1. K9C4N11 (P-1, triclinic), start: HSE06: GW (G0W0@HSE06) computed band gap 5.8 eV
2. BiPbCsBr6 (P312, trigonal): r2SCAN+rVV10 computed band gap 3.4 eV
3. LaSnBr5 (Amm2): HSE06 computed band gap 3.0 eV
4. TlRbSbF5 (Cm, monoclinic): DD-RSH-CAM with spin-orbit coupling computed band gap 5.8 eV
5. MgScH5 (P4/mmm, tetragonal): r²SCAN computed band gap 0.0 eV
6. LiCs2SbF6 (P4/nmm, tetragonal): HSE06 computed band gap 6.2 eV
7. IrSr3I3 (I4_132, cubic): HSE06 computed band gap 2.0 eV
8. monoclinic CuF2 (P21/c): PBEsol computed band gap 0.3 eV
9. TaSiCl8 (Pm, monoclinic): HSE06 computed band gap 2.2 eV
10. AuYS2 (R-3m, rhombohedral): HSE06 computed band gap 2.3 eV
11. AuCuK2Cl6 (P-1, triclinic): HSE06 computed band gap 0.6 eV
12. CrLiS2 (Fd-3m, cubic): r2SCAN+rVV10 computed band gap 1.5 eV
13. K2P3 (Fddd, orthorhombic): HSE06 computed band gap 1.6 eV
14. Ni2LiH3 (C2/m, monoclinic): r²SCAN computed band gap 0.0 eV
15. AlY3O6 (R-3, rhombohedral): r2SCANh computed band gap 6.2 eV
16. BT2 (Pmmn, orthorhombic): r²SCAN computed band gap 3.6 eV; vs observed: BaTi2O5 (C2): optical gap 3.4 eV (roughly, at an unstated temperature, from the optical absorption edge, on a single crystal)
17. MnMgCl4 (P2/m, monoclinic): r2SCAN+rVV10 computed band gap 3.5 eV
18. titanous chloride (C2/m, monoclinic): r2SCAN+U+rVV10 computed band gap 1.4 eV
19. SrB2O3F2 (P31m, trigonal): an optimally tuned hybrid with spin-orbit coupling computed band gap 10.9 eV
20. barium tellurite (P2_1/m, monoclinic): r2SCAN+rVV10 computed band gap 3.1 eV; vs observed: band gap 3.7 eV (powder, diffuse reflectance)
21. YAgTe2 (R3m, rhombohedral): HSE06 computed band gap 1.3 eV
22. AlCuLi4Se4 (I-42m, tetragonal): HSE06 computed band gap 3.1 eV
23. CsAlC2N4 (I-42d, tetragonal): HSE06 computed band gap 5.0 eV
24. La2SCl2 (R-3m, rhombohedral): HSE06 computed band gap 0.0 eV